[PET-OMat-S (machine-learned potential)] Pt6GeSi2 (space group P-6), +1% uniaxial strain along [0001]: mean atomic volume = 15.2 Å³ per atom
[DFT-PBE] ordered Mo0.5W0.5Se2 (space group P-6m2): calculated direct band gap = 1.162 eV; vs measured: Mo0.5W0.5Se2 (alloy, P63/mmc): smallest direct gap = 1.6 eV (80 K, reflectance)
[PET-OMAD-S+D3(BJ) (machine-learned potential)] CaMg2Sb2 (space group P-3m1), -0.75% biaxial strain in the (0001) plane: elastic strain energy = 0.960 meV/atom, mean in-plane stress σ∥ (positive = tensile) = -0.784 GPa
[vdW-DF-C09] Cs2SiCl2F4 (space group I4/mmm), +0.5% biaxial strain in the (110) plane: hole effective mass (harmonic mean over directions) = 1.862 m0, elastic strain energy = 0.122 meV/atom, mean in-plane stress σ∥ (positive = tensile) = 0.180 GPa